Calculated properties

[rev-vdW-DF2] SrCaZn2Sn2 (P3m1), Sc substituting for Sr, 1 in 4: density of states within about 0.4 eV of the Fermi energy = 0.281 states/eV per atom
[DFT-LDA] GaAlNSb (Cc), O substituting for N, 1 in 8: theoretical energy gap between occupied and unoccupied states = 0.000 eV
[AM05] YRu2Zn2C (P4/mmm), N substituting for C, 1 in 4: density of states within about 0.4 eV of the Fermi energy = 0.432 states/eV per atom
[HSE06 hybrid DFT] Pt3AgCu8, (001) film, about 13 Å thick ({111} on the underlying cubic axes), with Co for the outermost Cu: theoretical energy band gap = 0.00 eV
[r2SCAN+SOC] Nb₅In (P4/mmm), (1 1 0) facet, t_film = 9.6 Å: density of states within about 0.2 eV of the Fermi energy = 1.093 states/eV per atom
[PET-OMat-S (machine-learned potential)] Cs₂PtI₂Br₂ (Pmm2): Hill shear modulus = 4.26 GPa, E_VRH = 10.64 GPa, ω_max(Γ) of the simulation cell = 197.7 cm-1, Poisson's ratio νH in the Hill approximation = 0.251, longitudinal sound speed in the polycrystalline material = 1.743 km s⁻¹, transverse acoustic velocity vT in polycrystalline form = 1.006 km s⁻¹
[AM05] PdSi (P4/nmm): volume per atom = 13.8 Å^3/atom; vs experimental value: PdSi (Pnma): volume 14.51 Å³/atom (diffraction)
[optPBE-vdW] TiMnCoGe (F4̄3m), neutral Mn_Ge center, 32-atom supercell, referenced to the pure elements (remark: doubtful: it includes the strain energy of another functional's geometry): formation enthalpy = 1.14 eV